KNi2Te2 (space group I4/mmm)
functional: r2SCAN+rVV10
formation enthalpy: -0.46 eV/atom

NaRh2H2 (space group I4/mmm)
functional: r²SCAN
remark: the magnetic order is undecided
maximum local magnetic moment: 0.43 μB
magnetic polarization J: 0.00 T
unsigned degree of spin polarisation at E_F: 0.0 %
E(lowest non-FM order) − E(FM): -0.5 meV per magnetic atom

Sr4Re7O28Cl (space group P1)
functional: r2SCAN, from the elastic constants
polycrystalline P-wave velocity V_P: 2.34 km s⁻¹
shear-wave speed in the polycrystal: 1.35 km s⁻¹
elastic Debye temperature: 161 K

KTeO2F (space group Cm)
functional: r²SCAN
magnetization M: 0.00 Bohr magnetons per atom

Cs2MgSnH6 (space group Fm-3m)
functional: r²SCAN
conduction-band effective mass: 0.35 mₑ

CaYPt2P2 (space group P-6m2)
functional: r2SCAN+rVV10, from the optical spectrum
intraband plasma energy ħω_p: 4.48 eV

YRh3Ga2 (space group P6/mmm)
functional: r2SCAN+rVV10
crystal density: 8.91 g/cm3
E_hull (compound itself excluded from the hull): 22 meV per atom
cohesive energy E_c: 5.47 eV/atom
total density of states (TDOS) at E_F: 0.49 per eV per atom

CsK2 (space group P63/mmc)
functional: r²SCAN
resistivity ρ at 300 K: 10.1 μΩ-cm

Cu3Sn (space group Pnma)
functional: r²SCAN
average volume per atom: 14.6 Å^3/atom
experiment: Cu3Sn (Cmcm): volume 14.29 Å³/atom (293 K, diffraction)

TcSiP (space group C2/m)
functional: r²SCAN
average volume per atom: 14.0 Å^3/atom

CaIrSb (space group F-43m), wavelength: 633, thickness: 10
functional: PBEsol
plasma energy (minimum over polarisation directions): 4.90 eV
plasma frequency anisotropy ω_p,mid/ω_p,max along the principal axes: 1
reflectance at 633 nm: 42 %
quasi-static Q_LSPR (−ε_1/ε_2) at 633 nm: 0.00
L*: 71
CIELAB a*: -6

TiRh6SiB3 (space group P-6m2), temperature: 300
functional: PET-OMAD, anharmonic (SCPH), static frequency at 300 K, on a structure that the potential relaxed and DFT didn't
static-limit frequency of the softest q = 0 optical phonon at 300 K from SCPH with a machine-learned force field: 53 cm^-1